Simulation summary

According to DFT (PBEsol), tetragonal GeSi$_{2}$ [I$\bar{4}$m2] ((001) plane strained biaxially by -0.5%) has a computed bandgap energy of 0.40 eV.

At the PBE0@PBE level, TaNbO5 [P21/m] (-1.5% biaxial strain in the (001) plane) shows a computed bandgap energy of 4.58 eV.

When AlGa2N3 (alloy, P63mc) is measured, the band gap is 4.09 eV (film, photoluminescence peak). According to PW91, trigonal AlGa$_{2}$N$_{3}$ [P3m1] (pressurized to 6 GPa) has a computed bandgap energy of 2.70 eV.

At the PBE+D3(BJ) level, triclinic Si$_{3}$GeN$_{4}$SeO [P1] ((100) plane strained biaxially by +0.75%) shows a computed bandgap energy of 3.61 eV.

Experimentally, unstrained AlSb (F-43m) has a band gap of 1.68 eV (27 K). According to GW (G0W0@PBE), wurtzite AlSb [P6$_{3}$mc] ((0001) plane strained biaxially by +2.4%) has a computed bandgap energy of 1.01 eV.

When unstrained AgSbS2 (miargyrite, C2/c) is measured, the band gap is 1.7 eV. At the PBE0@PBE level, monoclinic AgSbS$_{2}$ [C2/c] (-0.75% strain applied along the [001] axis) shows a computed bandgap energy of 2.82 eV.

At the HSE06 hybrid DFT level, tetragonal ScSi$_{2}$TaO$_{8}$ [I$\bar{4}$m2] (-1% strain applied along the [001] axis) shows a computed bandgap energy of 5.23 eV.

Experiment gives RbI (Fm-3m) a band gap of 6.1 eV (rocksalt). According to GW (G0W0@PBE), rock-salt RbI [Fm$\bar{3}$m] has a computed bandgap energy of 5.99 eV.

According to DFT (PBE), hexagonal VSeTe [P$\bar{6}$m2] has a computed bandgap energy of 0.00 eV.

At the DFT (PBEsol) level, hexagonal ordered Na$_{0.5}$Li$_{0.5}$S [P6$_{3}$/mmc] shows a computed bandgap energy of 0.82 eV.

Measurements on InCuTe2 (I-42d) find a band gap of 0.95 eV. At the rSCAN level, monoclinic InCuTe$_{2}$ [C2/m] shows a computed bandgap energy of 0.00 eV.

Experiment gives unstrained Si3N4 (amorphous) a band gap of 5.0 eV (stoichiometric). At the HSE06@PBE level, beta-Si$_{3}$N$_{4}$ [P6$_{3}$/m] (+1.5% strain applied along the [0001] axis) shows a computed bandgap energy of 5.45 eV.

At the DFT (PBEsol) level, hexagonal AuAgSr$_{2}$P$_{2}$ [P$\bar{6}$m2] shows a computed bandgap energy of 0.00 eV.

At the PBEsol0 level, CdSnO2 [P4mm] shows a computed bandgap energy of 1.78 eV.

Measurements on CdF2 (Fm-3m) find a band gap of 8.0 eV (approximate value). According to DFT-LDA, hexagonal CdF$_{2}$ [P6$_{2}$22] has a computed bandgap energy of 3.54 eV.

At the r2SCAN meta-GGA level, orthorhombic AlPSe$_{4}$ [I222] shows a computed bandgap energy of 1.61 eV.

At the GW (G0W0@LDA) level, InAlPAs [P3m1] (-0.8% biaxial strain in the (0001) plane) shows a computed bandgap energy of 0.86 eV.

According to HSE06 hybrid DFT, orthorhombic TiSiO$_{4}$ [Cmmm] ((001) plane strained biaxially by -0.5%) has a computed bandgap energy of 2.67 eV.

Experiment gives Si0.5Ge0.5 (alloy, amorphous) an optical gap of 1.43 eV (film, hydrogenated a-Si,Ge:H, about 50 at.% Ge, magnetron sputtered, Tauc plot). At the LAK level, SiGe [Pmma] shows a computed bandgap energy of 0.89 eV.

Experiment gives GaSe (P63mc) a band gap of 3.5 eV (film, 1 layer, 77 K, scanning tunnelling spectroscopy). According to HSE06@PBE, δ-GaSe [P63mc] (+1% uniaxial strain along [11-20]) has a computed bandgap energy of 1.60 eV.

At the r2SCAN meta-GGA level, hexagonal Pd$_{2}$La [P6/mmm] ((0001) plane strained biaxially by -2%) shows a computed bandgap energy of 0.00 eV.

At the DFT (PBE) level, rhombohedral ordered MgS$_{0.5}$Se$_{0.5}$ [R$\bar{3}$m] shows a computed bandgap energy of 2.00 eV.

At the HSE06@PBE level, tetragonal ordered Zn$_{2}$Ge$_{0.5}$Si$_{0.5}$O$_{4}$ [I$\bar{4}$] shows a computed bandgap energy of 4.28 eV.

Measurements on In0.5Ga0.5As (alloy) find a band gap of 0.8 eV (polycrystal, 100 K, direct, n = 5e16 to 2.5e18 cm-3, photoconductivity). According to r2SCAN meta-GGA, monoclinic ordered In$_{0.5}$Ga$_{0.5}$As [Cm] (uniaxial ε_[010] = +1.6%, ε$_{⊥}$ = 0) has a computed bandgap energy of 0.31 eV.